At the r²SCAN+rVV10 level, Bi2SnTe4 in No. 166 shows a calculated derivative of the smallest direct gap with respect to ln V of 4.22 eV and an incompressibility K of 29.9 GPa. In experiments on it, the bulk modulus is 35 GPa (synchrotron powder XRD in a diamond anvil cell).
At the r²SCAN+rVV10 level, OY in No. 164 shows a calculated derivative of the smallest direct gap with respect to ln V of -4.37 eV and an incompressibility K of 78.0 GPa.
According to r²SCAN, C2CsRb in No. 62 has a calculated derivative of the smallest direct gap with respect to ln V of 0.06 eV and an incompressibility K of 17.6 GPa.
According to r²SCAN, BiNbO4 in Cmc21 has a calculated derivative of the smallest direct gap with respect to ln V of 0.47 eV and an incompressibility K of 70.7 GPa.
At the r²SCAN+U level, O8P2SrV in No. 12 shows a calculated derivative of the smallest direct gap with respect to ln V of -0.37 eV, a normalized volume derivative of the magnetic moment, (V/M)(dM/dV) of 0.27 and an incompressibility K of 67.8 GPa.
At the r²SCAN level, CCaN2 in No. 62 shows a calculated derivative of the smallest direct gap with respect to ln V of 0.58 eV and an incompressibility K of 65.1 GPa.
At the r²SCAN level, SrCu2O4 in I41/a shows a calculated derivative of the smallest direct gap with respect to ln V of -2.50 eV and an incompressibility K of 116 GPa.
According to r²SCAN+U+rVV10, Fe2(C2O4)(HPO4)2·2H2O in No. 2 has a calculated derivative of the smallest direct gap with respect to ln V of -0.11 eV, a normalized volume derivative of the magnetic moment, (V/M)(dM/dV) of 0.01 and an incompressibility K of 39.8 GPa.
According to r²SCAN+rVV10, LiLa5Te8 in I-4 has a calculated derivative of the smallest direct gap with respect to ln V of 1.43 eV and an incompressibility K of 49.1 GPa.
According to r²SCAN+rVV10, AlGa3Sb4 in No. 215 has a calculated derivative of the smallest direct gap with respect to ln V of -6.05 eV and an incompressibility K of 56.3 GPa.
According to r²SCAN, TlEr2Cu3S5 in Cmcm (remark: 4f levels left out) has a calculated derivative of the smallest direct gap with respect to ln V of 1.47 eV and an incompressibility K of 65.0 GPa.
According to r²SCAN, arsenopyrite-type P2Rh in No. 14 has a calculated derivative of the smallest direct gap with respect to ln V of -0.73 eV and an incompressibility K of 180 GPa.
At the r²SCAN level, HO5SY in No. 14 shows a calculated derivative of the smallest direct gap with respect to ln V of -3.56 eV and an incompressibility K of 67.6 GPa.
At the r²SCAN level, AsO3Sc in No. 15 shows a calculated derivative of the smallest direct gap with respect to ln V of -1.77 eV and an incompressibility K of 78.3 GPa.
According to r²SCAN, PbBiO2Cl in Cmcm has a calculated derivative of the smallest direct gap with respect to ln V of 2.48 eV and an incompressibility K of 48.3 GPa. Experiment gives PbBiO2Cl (tetragonal Sillen X, I4/mmm) a bulk modulus of 56 GPa (powder, 300 K, high-pressure synchrotron XRD).
At the r²SCAN level, AlNbO5Sr in No. 15 shows a calculated derivative of the smallest direct gap with respect to ln V of -2.60 eV and an incompressibility K of 119 GPa.
At the r²SCAN+rVV10 level, Al2GaSb3 in No. 9 shows a calculated derivative of the smallest direct gap with respect to ln V of -2.60 eV and an incompressibility K of 57.0 GPa.
According to r²SCAN, LaSbO3 in R3m has a calculated derivative of the smallest direct gap with respect to ln V of 2.39 eV and an incompressibility K of 31.9 GPa.
At the r²SCAN level, Ga2SbP in I-42d shows a calculated derivative of the smallest direct gap with respect to ln V of -8.38 eV and an incompressibility K of 68.2 GPa.
According to r²SCAN, P3RhSi3 in No. 1 has a calculated derivative of the smallest direct gap with respect to ln V of -0.96 eV and an incompressibility K of 132 GPa.
According to r²SCAN, N2SrV in No. 14 has a calculated derivative of the smallest direct gap with respect to ln V of 1.69 eV and an incompressibility K of 92.2 GPa.
At the r²SCAN level, CaGa2P2 in P63/mmc shows a calculated derivative of the smallest direct gap with respect to ln V of -6.18 eV and an incompressibility K of 71.4 GPa.
According to r²SCAN+U, CoO16P4V3 in No. 1 has a calculated derivative of the smallest direct gap with respect to ln V of -3.18 eV, a normalized volume derivative of the magnetic moment, (V/M)(dM/dV) of 0.04 and an incompressibility K of 54.9 GPa.